First-principles data

Task: estimate the LDA result for Li2In2GeSe6 in Cc.
Answer: computed band gap 1.1 eV
When it is measured, the band gap is 2.3 eV (powder).

Q: What does an optimally tuned hybrid with spin-orbit coupling give for LiBa4Ga5Se12 in P-421c (on the r2SCAN+rVV10 structure)?
A: The computed band gap is 3.5 eV.